Compound	Symmetry	Case	experiment	Method	Remark	Result
Rh3CaGe2	P6/mmm	uniaxial strain ∥ [0001]: -3%	-	OFR2	-	calculated VBM–CBM gap 0.00 eV
B4P3As	I-42m	-2% uniaxial strain along [001]	-	GLLB-SC	-	calculated VBM–CBM gap 1.29 eV
ZrAl2BaO6	P4/mmm	-	-	hybrid DFT (HSE06)	-	calculated VBM–CBM gap 2.99 eV
AlNi6Mg5	Immm	constrained to the Mg5Pt6Al lattice	-	DFT (r2SCAN)	-	θ_D from elastic constants 397.8 K
PdNiFe2	P4/nmm	-	-	PET-OMat-S (machine-learned potential)	-	formation enthalpy -0.03 eV per atom
Ge2STe	R3m	-0.75% biaxial strain in the (0001) plane	-	MACE-MPA-0 (machine-learned potential)	doubtful: it relaxed to a cell whose proportions differ from the given one's by over 8%	E_strain 0.446 meV atom⁻¹; average of the two in-plane principal stresses (tension taken as positive) -0.363 GPa
AgPt2IrO6	R3	-	-	DFT-PBEsol	-	average volume per atom 11.7 Å3/atom
KLu2NbO6	P21/c	-	-	WC	doubtful: it includes the strain energy of another functional's geometry	formation enthalpy -3.12 eV per atom
Sn2SSe	-	2D slab, strained +0.75% along both in-plane axes	-	DFT-PBEsol	-	mean nearest-neighbour distance 2.624 Å; thickness between the outermost atoms 2.741 Å; distance from sulfur to the closest atom in its first coordination shell 2.560 Å; maximum first-shell S–neighbour separation r_max 2.764 Å
Sn3Si3C4Ge2	P3m1	3 GPa	-	r²SCAN+rVV10	-	electronic DOS in a window of about ±0.4 eV centered on the Fermi energy 0.124 states/eV per atom
FeMnO3	P21/m	at 12 GPa	-	hybrid DFT (HSE06)	-	magnetic moment 1.40 Bohr magnetons per atom
Co4ReY	F-43m	-	-	PBEsol+DMFT	-	calculated VBM–CBM gap 0.00 eV
MoZn2O4	C2/c	[010] axis strained by +2.4%, remaining dimensions unchanged	-	DFT-PBEsol	-	harmonic mean of the directional hole effective masses 0.329 mₑ; E_strain 1.953 meV atom⁻¹; applied uniaxial stress (σ > 0 for tension) 2.319 GPa
CoNi5Ir	I4mm	-	-	PET-OMat-S (machine-learned potential)	without LO-TO splitting	highest optical phonon frequency at Γ 273 cm^-1
V3Co7	C2/m	-0.5% biaxial strain in the (100) plane	-	DFT (r2SCAN)	-	electronic DOS in a window of about ±0.2 eV centered on the Fermi energy 0.864 states/eV per atom; E_strain 0.844 meV atom⁻¹; average of the two in-plane principal stresses (tension taken as positive) -2.525 GPa
TiWNiSi3	Amm2	-	-	BEEF-vdW	-	formation enthalpy -0.31 eV per atom
MoTiZr2Si4	Pm	-	-	DFT (r2SCAN)	-	formation enthalpy -0.69 eV per atom
Zn3NaKO4	Cm	+2.25% biaxial strain parallel to (001), zero out-of-plane strain	-	DFT (r2SCAN)	-	calculated VBM–CBM gap 1.62 eV
Cu3Ag5	P2/m	(001) in-plane biaxial strain of +1.6%	-	DFT (r2SCAN)	-	maximum first-shell Cu–neighbour separation r_max 3.220 Å; strain perpendicular to the (001) plane -2.068 %
AlNa2H5	P4/mmm	(110) in-plane biaxial strain of +1.2%	-	DFT (LDA)	-	average volume per atom 11.4 Å3/atom
W2V3C2N3	R3m	-	-	DFT (LDA)	-	electronic DOS in a window of about ±0.2 eV centered on the Fermi energy 0.614 states/eV per atom
ZrS3	P21/m	-	band gap = 2.0 eV (roughly, at an unstated temperature)	HSE06+D3	-	calculated VBM–CBM gap 1.98 eV
Pd2S3	R-3m	-	-	hybrid DFT (HSE06)	-	calculated VBM–CBM gap 0.00 eV
AgMg2F5	Cmcm	(001) in-plane biaxial strain of +2%	-	hybrid DFT (HSE06)	-	calculated VBM–CBM gap 4.33 eV